According to vdW-DF-cx, an atomically thin sheet of Br6 In1 Rh1 (C2) (1L nanosheet) has a conduction band minimum below the vacuum level of 4.70 eV.
At the r2SCAN level, an Ir-for-Co substitution in Co3 Hf2 Mn1 (R-3m) (substituted fraction x = 1/12) shows a cell length a of 4.972 Å, a unit-cell edge length c of 11.96 Å, a mean dopant–neighbour distance over the 6 closest atoms of 2.544 Å and a change in cell volume per atom of 1.563 %.
At the GAM level, triclinic CuWO4 (P-1) (remark: not the ground state) shows a maximum atom-resolved spin moment of 0.573 μ_B. In experiments on CuWO4 (P-1), the ordered moment is 0.67 μB (triclinic cuproscheelite, for Cu).
At the HSE06 level, a (11-20)-oriented surface of Ge1 In1 N2 Zr4 (P-6m2) (8.1 Å thin film) shows an E_vac − E_F of 3.21 eV.
According to HSE06, a (100)-oriented surface of C2 Ni1 Sc1 (P4/nmm) (6.7 Å thin film) has a calculated bandgap energy of 0.00 eV.
According to rev-vdW-DF2, Heusler FeCo2Ga has a density of states N(E) averaged over approximately E_F ± 0.2 eV of 0.304 states/eV per atom, a Fermi-surface average of v_F of 5.629 10⁵ m/s, a spin polarization near the Fermi level of 42.76 % and a maximum atom-resolved spin moment of 2.702 μ_B.
At the r2SCAN level, Au8 Pd2 Y1 (C2/m) shows a density of states N(E) averaged over approximately E_F ± 0.4 eV of 0.368 states/eV per atom.
At the PBEsol level, a (11-20)-oriented surface of Ni1 P2 Si1 (P3m1) (8.6 Å thin film) shows an E_vac − E_F of 5.06 eV.
At the HISS level, a (0001)-oriented surface of N2 Nb3 (R-3c) (10.3 Å thin film) (remark: doubtful: it includes the strain energy of another functional's geometry) shows an E_surf of 2.80 J m-2.
At the SCAN+rVV10 level, the (110) surface of Co2AlSi (P4/mmm) (3.8 Å film) (remark: doubtful) shows a net magnetic moment μ of 0.54 Bohr magnetons per atom.
At the r2SCAN-L level, Mo3 Nb1 (Fm-3m) (remark: doubtful: it includes the strain energy of another functional's geometry) shows a formation energy per atom of -0.09 eV atom⁻¹.
According to PBEsol, a (110) film of TiNbVIr (about 13 Å thick) has a density of states N(E) averaged over approximately E_F ± 0.2 eV of 0.858 states/eV per atom.
At the MACE-MPA-0 (machine-learned potential) level, Ba1 Bi1 La1 Mg1 O5 (Imm2) shows a formation energy per atom of -2.57 eV atom⁻¹.
At the optB88-vdW level, Hf3TiAl8 (R3m) shows a density of states N(E) averaged over approximately E_F ± 0.4 eV of 0.410 states/eV per atom.
At the r2SCAN level, a H-for-O substitution (4-fold site) in polar orthorhombic hafnium dioxide (Pca21) (substituted fraction x = 1/16) shows a net spin magnetisation per cell of 1 μ_B and a maximum atom-resolved spin moment of 0.090 μ_B.
At the LAK level, a (100)-oriented surface of Mg1 Se4 Si1 Tl2 (I-42m) (11.9 Å thin film) (remark: doubtful: it includes the strain energy of another functional's geometry) shows an E_surf of 0.21 J m-2.